{"formula": "PbSnSTe", "sg": "P21/m", "xc": "PET-OMAD-S (machine-learned potential)", "B0 [GPa]": 46}
{"formula": "molybdenum chromium aluminum carbide (MoCr₃Al₂C₂)", "sg": "P3m1", "xc": "vdW-DF-C09", "D(E) averaged from about 0.2 eV below to about 0.2 eV above EF [states/eV per atom]": 0.751}
{"formula": "ScZr3Cu4", "sg": "I4/mmm", "case": "I4/mmm order with 50% unlike pairs", "xc": "GAM", "remark": "doubtful: it includes the strain energy of another functional's geometry", "heat of formation [eV/atom]": 0.0}
{"formula": "CaRu₂BGe₂", "sg": "P4/mmm", "xc": "LAK", "calculated VBM–CBM gap [eV]": 0.0}
{"formula": "Ca₂OF₂", "sg": "P3̄m1", "xc": "SevenNet-l3i5 (machine-learned potential)", "heat of formation [eV/atom]": -3.5}
{"formula": "PtGe₃Ni₂Si₃", "sg": "Amm2", "xc": "r2SCAN meta-GGA", "D(E) averaged from about 0.2 eV below to about 0.2 eV above EF [states/eV per atom]": 0.379}
{"formula": "Zn2Cd2SSeTe2", "sg": "Amm2", "case": "-0.8% biaxial strain in the (001) plane", "xc": "Stillinger-Weber (force field)", "energy difference ΔE with respect to the unstrained lattice [meV/atom]": 0.903, "average in-plane stress (σxx + σyy)/2 (tensile > 0) [GPa]": -0.679}
{"formula": "CdLa2MnO6", "sg": "R3", "case": "R3 order with 43% unlike pairs", "xc": "r2SCAN meta-GGA", "max. atomic spin moment ms [μ_B]": 2.663, "energy difference ΔE with respect to the R3̄ ordered configuration [meV/atom]": 83.03}
{"formula": "C₁₄H₁₀Br₂", "sg": "P2₁/c", "case": "at 0.5 GPa", "xc": "HSE06+D3", "lattice parameter along the a axis [Å]": 5.557, "length of lattice vector b [Å]": 16.57, "c-axis length [Å]": 7.077, "density ρ [g/cc]": 1.953, "mean nearest-neighbour (NN) spacing [Å]": 1.188, "minimum first-shell distance around Br [Å]": 1.901}
{"formula": "lead cadmium tin sulfide (Pb₂CdSn₂S₅)", "sg": "R3̄m", "case": "(0001)-plane biaxial strain: -0.5%", "xc": "HSE06 hybrid DFT", "lattice parameter along the a axis [Å]": 4.089, "c-axis length [Å]": 50.37, "density ρ [g/cc]": 6.316, "mean nearest-neighbour (NN) spacing [Å]": 2.879, "minimum first-shell distance around Sn [Å]": 2.895, "first-shell Sn bond distance (max.) [Å]": 2.902}
{"formula": "Ti4RuPt", "sg": "P4/mmm", "xc": "MACE-MPA-0 (machine-learned potential)", "lowest zone-center optical phonon frequency (negative if imaginary) [1/cm]": 87.29}
{"formula": "francium nickel hydride (Fr₂NiH₄)", "sg": "I4/mmm", "case": "cell parameters taken from Fr₂PtH₄", "xc": "HSE06 hybrid DFT", "B0 [GPa]": 9}
{"formula": "VPtGa intermetallic", "sg": "Cmcm", "case": "uniaxial strain ε = -1.5% along [010]", "xc": "HSE12s", "calculated VBM–CBM gap [eV]": 0.0}
{"formula": "Cr₅Ir intermetallic", "sg": "P4/mmm", "case": "-3% (100) biaxial strain, out-of-plane dimension fixed", "xc": "r2SCAN meta-GGA", "remark": "doubtful", "mean nearest-neighbour (NN) spacing [Å]": 2.500, "minimum first-shell distance around Ir [Å]": 2.608, "first-shell Ir bond distance (max.) [Å]": 2.961}
{"formula": "calcium iridium gallium oxide (Ca₂IrGaO₆)", "sg": "C2/m", "case": "(010)-plane biaxial strain: +1.5%", "xc": "DFT (PBEsol)", "volume per atom [Å³/atom]": 11}
{"formula": "potassium ytterbium sulfide (KYbS₂)", "sg": "P6₃/mmc", "xc": "r2SCAN meta-GGA", "C33 [GPa]": 88.29, "C44 [GPa]": 28.24, "νH": 0.235, "polycrystalline longitudinal elastic wave velocity vl [km s⁻¹]": 4.488, "vt (polycrystal) [km s⁻¹]": 2.640, "Debye temperature derived from elastic moduli [K]": 298.6}
{"formula": "RuIrNi₂Al₄ intermetallic", "sg": "Pmm2", "case": "(001)-plane biaxial strain: +2.25%", "xc": "PET-OMat-S (machine-learned potential)", "volume per atom [Å³/atom]": 13}
{"formula": "Ni2SSe", "sg": "P-4m2", "case": "on the lattice of Pt2SSe", "xc": "PBEsol+SOC", "remark": "doubtful", "max. atomic spin moment ms [μ_B]": 0.084}
{"formula": "Sc₄AgNi₂Cd intermetallic", "sg": "R3̄m", "case": "cell parameters taken from Sc₄AgNi₂Zn", "xc": "BEEF-vdW", "D(E) averaged from about 0.2 eV below to about 0.2 eV above EF [states/eV per atom]": 0.770}
{"formula": "VFe intermetallic", "sg": "P4/mmm", "xc": "DFT (PBEsol)", "density ρ [g/cc]": 7.560, "mean nearest-neighbour (NN) spacing [Å]": 2.445, "lattice parameter along the a axis [Å]": 2.445, "c-axis length [Å]": 3.923, "mean distance between the iron site and the 12 closest atoms [Å]": 2.558}
{"formula": "rubidium indium bismuth hydride (RbInBiH)", "sg": "P3m1", "xc": "HSEsol", "calculated VBM–CBM gap [eV]": 0.5}
{"formula": "Hg₄SSe₂Te", "sg": "P4mm", "xc": "WC", "D(E) averaged from about 0.2 eV below to about 0.2 eV above EF [states/eV per atom]": 0.508}
{"formula": "MnNi₇ intermetallic", "sg": "Cmmm", "xc": "PET-OMat-S (machine-learned potential)", "volume per atom [Å³/atom]": 11}
{"formula": "double perovskite La₂FeCoO₆", "sg": "R3̄", "xc": "SOGGA", "volume per atom [Å³/atom]": 11}
{"formula": "sodium lanthanum selenide (NaLa₂Se₃)", "sg": "P3̄m1", "xc": "SevenNet-0 (machine-learned potential)", "volume per atom [Å³/atom]": 29}
{"formula": "indium aluminum nitride (InAl₄N₅)", "sg": "Imm2", "lab value": "Al0.8In0.2N (alloy, P63mc): band gap 4.24 eV (film, along c, 300 K, spectroscopic ellipsometry)", "xc": "DD-PBE0", "calculated VBM–CBM gap [eV]": 3.7}
{"formula": "Hf₂CoMg intermetallic", "sg": "F4̄3m", "xc": "BEEF-vdW", "remark": "without LO-TO splitting", "top zone-centre optical mode [1/cm]": 276}
{"formula": "Y₃Sc₃RhPbSi", "sg": "P6̄", "case": "-3.6% (0001) biaxial strain, out-of-plane dimension fixed", "xc": "vdW-DF3-opt2", "energy difference ΔE with respect to the unstrained lattice [meV/atom]": 35.41, "average in-plane stress (σxx + σyy)/2 (tensile > 0) [GPa]": -7.133}
{"formula": "titanium aluminum oxide (TiAlO₃)", "sg": "R3m", "xc": "rSCAN", "calculated VBM–CBM gap [eV]": 0.6}
{"formula": "BaSe₂Mo₂O₁₁", "sg": "Cmc2₁", "case": "(010)-plane biaxial strain: +2.25%", "xc": "PET-MAD-S 1.6 (machine-learned potential)", "energy difference ΔE with respect to the unstrained lattice [meV/atom]": 5.083, "average in-plane stress (σxx + σyy)/2 (tensile > 0) [GPa]": 2.341}
{"formula": "uranium rhodium germanide (URh₂Ge₂)", "sg": "I4/mmm", "case": "uniaxial strain ε = +0.8% along [100]", "xc": "DFT-LDA", "volume per atom [Å³/atom]": 16}
{"formula": "Hf2VPt", "sg": "P4/mmm", "xc": "DFT (PBEsol)", "B0 [GPa]": 170}